Task: estimate the SG4 result for HfZr₂S₂Te₄ [#8] ((001)-plane biaxial strain: -2.4%).
Answer: DOS within ~0.2 eV of E_F 0.275 states/eV per atom

Q: What does HSE06 give for rocksalt ZnSe (at p = 2 GPa)?
A: The DOS within ~0.2 eV of E_F is 0.145 states/eV per atom.

Task: estimate the MS0 result for Pb₃Si₁₃ [#160].
Answer: DOS within ~0.4 eV of E_F 0.101 states/eV per atom

Task: estimate the PBEsol result for Nb₂MoRu₄Ag [#123] (-3% (001) biaxial strain, out-of-plane dimension fixed).
Answer: DOS within ~0.2 eV of E_F 0.818 states/eV per atom, strain energy 47.28 meV atom⁻¹ and average of the two in-plane principal stresses (tension taken as positive) -17.28 GPa

Q: What does r2SCAN give for Mn₂AlZn [#123]?
A: The B_0 is 91 GPa.

Q: What does rVV10 give for C7H5P [Pc]?
A: The V/N is 11.8 Å³ per atom.

Q: What does PBEsol give for YSeF [P63/mmc]?
A: The conduction-band effective mass is 0.56 m_0.

Task: estimate the LDA result for ScAlSi2 [P-3m1].
Answer: DOS within ~0.2 eV of E_F 0.268 states/eV per atom

Task: estimate the PBE0 result for Lu₃In₃Se₂S₄ [#1].
Answer: computed VBM–CBM gap 1.82 eV

Task: estimate the r²SCAN+rVV10 result for Mg₂Ge₂Se₃Te₃ [#8] ((001)-plane biaxial strain: +1%).
Answer: longest Se bond length in the first coordination shell 3.392 Å and relative change in the (001) interplanar spacing -1.729 %

Q: What does PET-MAD-S 1.6 (machine-learned potential) give for LaCu₅ [#216]?
A: The V/N is 15.2 Å³ per atom.

Task: estimate the BEEF-vdW result for Sr₂Mn₂OSe₂F₂ [#139] (collinear AFM, moments changing sign from one (101) plane to the next) (remark: doubtful: it includes the strain energy of another functional's geometry).
Answer: energy referenced to the solution from a ferromagnetic initial guess -322.6 meV per Mn atom

Q: What does PBEsol give for Ba₂Cu₂Cd₂S₅ [#12]?
A: The formation energy per atom is -1.09 eV per atom.

Q: What does LDA give for Li₄TiS₄ [#121]?
A: The conduction-band effective mass is 0.93 m_0.

Q: What does SCAN+rVV10 give for BiTiF₆ [#148] (uniaxial strain ∥ [0001]: +1.5%)?
A: The net magnetization is 0.12 μB/atom.

Q: What does PBEsol give for Sr₄Cd₅La [#123]?
A: The DOS within ~0.2 eV of E_F is 0.765 states/eV per atom, the Hill-averaged shear modulus G_H is 18.35 GPa, the Young's modulus (Voigt–Reuss–Hill average) is 46.12 GPa, the elastic stiffness coefficient c11 is 45.89 GPa, the elastic stiffness coefficient c12 is 24.97 GPa and the elastic stiffness coefficient c13 is 23.70 GPa.

Q: What does r²SCAN+rVV10 give for NaAc₂FeS₆ [#225]?
A: The formation energy per atom is -1.48 eV per atom.

Task: estimate the PET-OMat-S+D3(BJ) (machine-learned potential) result for NbSeSH [#160] (under uniaxial strain of -4.5% in the [112̄0] direction, other dimensions fixed).
Answer: strain energy 25.18 meV atom⁻¹ and σ_uniaxial (tensile > 0) -12.08 GPa

Q: What does HSE06 give for Ti₂ZrPd₄Ge₂Si₂ [#71]?
A: The formation energy per atom is -0.87 eV per atom.

Task: estimate the PBEsol result for BeCd5S4Te2 [P3m1].
Answer: formation energy per atom -0.54 eV per atom

Task: estimate the r²SCAN+rVV10 result for Ti₃V₃MoCo [#69].
Answer: computed VBM–CBM gap 0.00 eV

Q: What does EAM (force field) give for Cu₇Au₂ [#162]?
A: The B_0 is 114 GPa.

Task: estimate the PET-OMat-S (machine-learned potential) result for Au₂Pb [#225].
Answer: formation energy per atom 0.13 eV per atom
Measurements on Au2Pb (Fd-3m) find a formation enthalpy of -0.0321 eV per atom (at 298 K, by solution calorimetry in liquid lead).

Task: estimate the PBEsol result for Ba₂FeH₆ [#225] (remark: without LO-TO splitting).
Answer: highest phonon wavenumber at q = 0 (without LO–TO splitting) 1623 1/cm